DFT results

## vysotskite (palladium sulfide)
Meep, on r²SCAN with the gap of HSE06 results
wire-grid polarisation extinction ratio for 365 nm light: 35.9 dB
WGP transmission T (λ = 365 nm): 63 %

## tetragonal CuSrF<sub>4</sub> (I4/mcm)
r2SCAN meta-GGA results
incompressibility: 74 GPa

## orthorhombic CrMgLuS<sub>4</sub> (Imma), (001) face
r2SCAN meta-GGA results
surface energy per unit area: 0.66 J/m²

## monoclinic Na<sub>2</sub>GeS<sub>3</sub> (P2<sub>1</sub>/c)
r²SCAN+rVV10 results
V/N: 22.8 Å^3/atom

## tetragonal BiCa<sub>2</sub> (I4/mmm)
r²SCAN+rVV10 results
shear modulus: 28 GPa
elastic modulus: 66 GPa

## InSbSe3 (P21/m), (100) surface
r²SCAN+rVV10 results
surface energy per unit area: 0.27 J/m²

## rhombohedral Al<sub>4</sub>CdAs<sub>4</sub>Se (R3m)
r2SCAN meta-GGA results
density: 4.17 g cm⁻³
formation energy with respect to competing phases: 11 meV/atom
crystal binding energy relative to isolated atoms: 3.59 eV/atom

## rhombohedral Ti<sub>3</sub>La<sub>4</sub>O<sub>12</sub> (R-3)
r²SCAN with independent particles and HSE06's gap, where absorption reaches 1 per μm results
threshold energy hν for an absorption coefficient of 1 per micron: 4.71 eV

## rhombohedral Sr<sub>2</sub>OCN<sub>2</sub> (R-3m)
a learned potential, harmonic, on a structure that the potential relaxed and DFT didn't results
MLIP-predicted lowest ω<sub>opt</sub>(Γ) (< 0 if imaginary): 77 1/cm
highest zone-centre mode wavenumber from an ML force field neglecting LO/TO splitting: 2123 1/cm
MLIP-predicted frequency of the softest cell-doubling mode (negative for an unstable mode): 17 1/cm
largest imaginary phonon frequency from a machine-learning potential (given as negative, 0 if none): 0 1/cm
maximum phonon frequency (machine-learning potential): 2223 1/cm
mean phonon frequency ⟨ω⟩ (MLIP): 423 1/cm

## hexagonal GaNbZr (P6<sub>3</sub>/mmc), spin-orbit: if heavy
r2SCAN meta-GGA results
logarithmic average phonon frequency ω<sub>log</sub> in r2SCAN, including any spin-orbit correction: 18.4 meV
λ<sub>ep</sub>⟨(ħω)²⟩ in r²SCAN, including any correction for spin–orbit coupling: 135 meV²

## monoclinic gallium(III) telluride (Ga<sub>2</sub>Te<sub>3</sub>) (Cc)
G0W0@r²SCAN, before the exciton results
calculated G₀W₀ quasiparticle gap (excitonic effects neglected): 1.60 eV

## rhombohedral V<sub>3</sub>C<sub>2</sub> (R-3m), spin-orbit: if heavy
r²SCAN with the coupling to phonons results
γ (r2SCAN, with SOC correction if any): 7.35 mJ/(mol K²)

## YCo2Ge2 (I4/mmm), (116) surface
r2SCAN meta-GGA results
surface energy per unit area: 1.44 J/m²

## orthorhombic antimony sulfide (Sb<sub>2</sub>S<sub>3</sub>) (Pnma)
r²SCAN's bands fitted to HSE06's (with spin-orbit coupling) results
E<sub>CBM</sub> − E<sub>VBM</sub> of the bands used (HSE06+SOC): 1.59 eV

## Zr2C (R-3m)
r2SCAN meta-GGA results
r2SCAN resistivity of a square wire of width 8 nm at 300 K, including any spin-orbit correction: 34.4 μΩ·cm
Drude relaxation time at 300 K (r2SCAN, with any spin-orbit correction): 12.4 fs
ρ<sub>ph</sub>(77 K) from Ziman's formula (r2SCAN, with any SOC correction): 2.79 μΩ·cm
plasma energy ħω_p calculated with r2SCAN, including any SOC shift: 3.95 eV
phonon-limited TCR at 300 K (r2SCAN, including any SOC correction): 0.411 % per K
resistivity anisotropy ρ<sub>max</sub>/ρ<sub>min</sub>: 2.14

## trigonal Nb<sub>6</sub>Mg<sub>3</sub>O<sub>11</sub> (P-3m1), start: r²SCAN
G0W0@r²SCAN results
lowest direct r2SCAN+G0W0 bandgap: 1.66 eV
G₀W₀/r²SCAN gap difference E<sub>g</sub>(direct) − E<sub>g</sub>(fundamental): 0.44 eV

## rhombohedral lithium antimonate (LiSbO<sub>3</sub>) (R3c)
Boltzmann equation in r²SCAN results
proportion of κ<sub>L</sub> due to wave-like phonon tunnelling at 300 K (Boltzmann equation, r2SCAN): 2.00 %
ratio of κ<sub>L</sub> in the most conductive direction to that in the least conductive at 300 K (Boltzmann transport, r²SCAN): 1.44
smallest principal value of the lattice thermal conductivity tensor at 300 K calculated with the r²SCAN functional: 15.62 W/m·K
average phonon linewidth-to-frequency ratio at 300 K from the Boltzmann transport equation with r2SCAN: 1.20 %
orientation-averaged phonon thermal conductivity at 300 K from r²SCAN Boltzmann transport calculations: 17.90 W/m·K

## ScHf3N4 (Pm-3m), start: PBEsol
G0W0@PBEsol results
inelastic lifetime τ of 2 eV electrons from PBEsol-based G0W0: 7.2 fs
inelastic mean free path λ for electrons at 2 eV from one-shot GW with a PBEsol starting point: 6.2 nm
G0W0/PBEsol hot-hole lifetime at 2 eV: 7.6 fs
hole inelastic mean free path at 2 eV (G0W0 on top of PBEsol): 6.8 nm
inelastic mean free path λ for electrons at 5 eV from one-shot GW with a PBEsol starting point: 1.1 nm

## orthorhombic Ga<sub>2</sub>Y<sub>5</sub>Sb<sub>2</sub> (Cmce)
Meep, on r²SCAN+rVV10 results
wire-grid polarisation extinction ratio for 365 nm light: 22.3 dB
WGP transmission T (λ = 365 nm): 67 %

## hexagonal AlLu<sub>3</sub> (P6<sub>3</sub>/mmc), (0001) face
r2SCAN meta-GGA results
surface energy per unit area: 1.16 J/m²

## hexagonal Sc<sub>5</sub>Ge<sub>3</sub> (P6<sub>3</sub>/mcm)
isotropic Eliashberg theory in r²SCAN results
superconducting critical temperature T<sub>c</sub> (isotropic Migdal–Eliashberg, r2SCAN, with any spin–orbit coupling correction): 0.0 K

## CuGeAsS (R3m)
r2SCAN meta-GGA results
density: 5.04 g cm⁻³
formation energy with respect to competing phases: -18 meV/atom
crystal binding energy relative to isolated atoms: 3.66 eV/atom

## monoclinic ScB<sub>3</sub>O<sub>6</sub> (C2), (100) face
r²SCAN+rVV10 results
surface energy per unit area: 0.82 J/m²

## NdGaO3 (Pnma)
HSE06 hybrid DFT results
remark: 4f levels left out
calculated min. direct gap: 5.67 eV
calculated SOC-corrected band gap: 5.60 eV
experiment: smallest direct gap 6.29 eV (generalized ellipsometry), band gap 3.8 eV (single crystal)

## tetragonal CdC<sub>4</sub>O<sub>4</sub> (I4/mcm)
r2SCAN meta-GGA results
density: 3.83 g cm⁻³
formation energy with respect to competing phases: 409 meV/atom
crystal binding energy relative to isolated atoms: 5.42 eV/atom

## spinel CdCr2O4 (Fd-3m)
r²SCAN+U results
magnetization M: 0.86 μB per atom

## orthorhombic HfY<sub>2</sub>O<sub>5</sub> (Cmcm)
r²SCAN+rVV10 results
incompressibility: 156 GPa

## PtZn3 (I4/mmm)
r2SCAN meta-GGA results
V/N: 13.9 Å^3/atom

## rhombohedral Al<sub>2</sub>Zn<sub>2</sub>O<sub>5</sub> (R3m), temperature: 300, mass of: Al, mass: 69.7
Boltzmann equation in r²SCAN, with Al's mass set to 69.7 results
relative coherence contribution to the lattice thermal conductivity at 300 K (BTE, r2SCAN, one element's mass changed): 2.60 %
4-phonon to total scattering rate ratio τ<sub>4ph</sub>⁻¹/τ<sub>tot</sub>⁻¹ for heat-carrying modes with one element's mass rescaled (phonon BTE, r2SCAN, 300 K): 6.0 %
phonon MFP at 50% κ<sub>L</sub> accumulation at 300 K from the r2SCAN BTE with the atomic mass of one element modified: 31.6 nm
κ<sub>ph</sub>,a (300 K, r2SCAN BTE, modified mass for one atomic species): 15.97 W/m·K
κ<sub>l</sub>,b (300 K, BTE, r2SCAN, mass substitution on one element): 15.97 W/m·K
lattice thermal conductivity along the c axis at 300 K (BTE, r2SCAN, one element's mass modified): 11.53 W/m·K

## wurtz-stannite MgCu<sub>2</sub>SiSe<sub>4</sub>
strained cells' levels (r²SCAN, without spin-orbit coupling) results
CBM deformation potential E<sub>def</sub>: 5.9 eV

## tetragonal Cd<sub>3</sub>MgSe<sub>4</sub> (I-42m), (102) face
r²SCAN+rVV10 results
ionization energy: 6.12 eV

## rhombohedral RhNb<sub>7</sub> (R-3m)
anisotropic Eliashberg theory in r²SCAN results
anisotropic Eliashberg T<sub>c</sub> (r2SCAN, with any spin-orbit correction): 1.1 K